DFT results

We ran RPBE on rock-salt RbCl (remark: without LO-TO splitting) and found that its highest optical phonon frequency at Γ is 84 cm^-1. In the lab, RbCl (Fm-3m) shows a highest zone-centre phonon of 118 cm⁻¹ (film, far-infrared transmission).
When alpha-GaTe is calculated with revTPSS (remark: without LO-TO splitting), the highest optical phonon frequency at Γ is 280 cm^-1. Experimentally, it has a highest zone-centre phonon of 280 cm⁻¹ (monoclinic layered, 300 K, Raman spectroscopy).
When Be (space group P63/mmc) is calculated with RPBE (remark: without LO-TO splitting), the highest optical phonon frequency at Γ is 678 cm^-1.
We ran GGA-PBE on rock-salt AgBr (space group Fm3̄m) (remark: without LO-TO splitting) and found that its highest optical phonon frequency at Γ is 68 cm^-1. Experiment gives AgBr (Fm-3m) a highest zone-centre phonon of 85 cm⁻¹ (25 K, far-infrared reflection).
When Bi2 Mn1 Te4 (space group R3̄m) is calculated with MS2 (remark: without LO-TO splitting), the highest optical phonon frequency at Γ is 153 cm^-1.
We ran DFT-LDA on zinc-blende AlP (remark: without LO-TO splitting) and found that its highest optical phonon frequency at Γ is 440 cm^-1. When it is measured, the zone-centre TO phonon is 54.6 meV, or 440 cm⁻¹ (300 K).
When Al1 N1 is calculated with rev-vdW-DF2 (remark: without LO-TO splitting), the highest optical phonon frequency at Γ is 715 cm^-1. In experiments on Al1 N1 (F-43m), the highest zone-centre phonon is 646 cm⁻¹ (film, infrared spectroscopic ellipsometry).
When bismuthinite (Bi2S3) (space group Pnma) is calculated with HSE06+D3 (remark: without LO-TO splitting), the highest optical phonon frequency at Γ is 318 cm^-1.
We ran r2SCAN+rVV10, harmonic on 1T-TiSe₂ (remark: without LO-TO splitting) and found that its highest optical phonon frequency at Γ is 303 cm^-1.
We ran BEEF-vdW on double perovskite Cs₂NaFeCl₆ (space group Fm3̄m) (remark: without LO-TO splitting) and found that its highest optical phonon frequency at Γ is 259 cm^-1. Measurements on it find a highest zone-centre phonon of 299.7 cm⁻¹ (single crystal, 110 K, polarised Raman scattering).
We ran PBE0 on ilmenite NiTiO₃ (remark: without LO-TO splitting) and found that its highest optical phonon frequency at Γ is 726 cm^-1. When NiTiO3 (R-3) is measured, the highest zone-centre phonon is 705 cm⁻¹ (powder, Raman spectroscopy).
We ran SCAN on SrBi2Nb2O9 (space group Cmc21) (remark: without LO-TO splitting) and found that its highest optical phonon frequency at Γ is 885 cm^-1.